Simulation summary

Formula  Symmetry  Functional  Remark  Result  lab value
NiSbY  F-43m  DFT (PBEsol)  doubtful  ε_s 21  -
AlB2Mn2 MAB phase  -  DFT (PBEsol)  -  lattice parameter a 2.870 Å; lattice constant b 10.99 Å; unit-cell edge length c 2.798 Å; volumetric mass density 5.962 g/cc; average nearest-neighbour interatomic distance 1.991 Å; avg. distance from Mn to its 6 NNs 2.127 Å  a = 2.922, b = 11.072, c = 2.897 Å (powder XRD, on the paper's own axes)
V7Cr  I4/mmm  DFT-LDA  -  mean atomic volume 12 Å3/atom  -
La2RuAlO6  R-3  r²SCAN+SOC  -  DOS within ~0.4 eV of E_F 0.315 states/eV per atom; highest spin magnetic moment among all atomic sites 0.729 μB; maximum absolute local orbital moment 0.175 μB  -
Al4S7Sr  C2/c  r2SCAN meta-GGA  -  mean atomic volume 24 Å3/atom  -
AsGaN3Sb3  P3m1  PET-OMAD-S (machine-learned potential)  doubtful: the cell is unstable against strain in DFT  Voigt–Reuss–Hill shear modulus 22.76 GPa; E_VRH 59.60 GPa; elastic stiffness c11 79.05 GPa; elastic stiffness c12 45.50 GPa; elastic stiffness c13 29.96 GPa; elastic stiffness c33 100.4 GPa  -
AuPtVW  Pmmm  revTPSS  -  E_form 0.0 eV atom⁻¹  -
Hg2MgTe6Zn3  P3m1  HSE06 hybrid DFT  -  calculated smallest valence-to-conduction band gap at the same k-point 1.135 eV  -
ordered Mg0.5Cd0.5Se  Cm  r2SCAN meta-GGA  -  calculated electronic band gap 2.1 eV  -
PbS2  Pnnm  DFT (PBEsol)  doubtful  ⟨ε_∞⟩ 11.41; long-wavelength refractive index n_∞ averaged over polarisation directions 3.379  -
GaMoTi2  P4/mmm  HSE06 hybrid DFT  -  softest optical mode frequency at q = 0 (negative if unstable) 161.8 cm⁻¹  -
CN2TiW2  Cm  HSE06 hybrid DFT  -  DOS within ~0.2 eV of E_F 0.046 states/eV per atom  -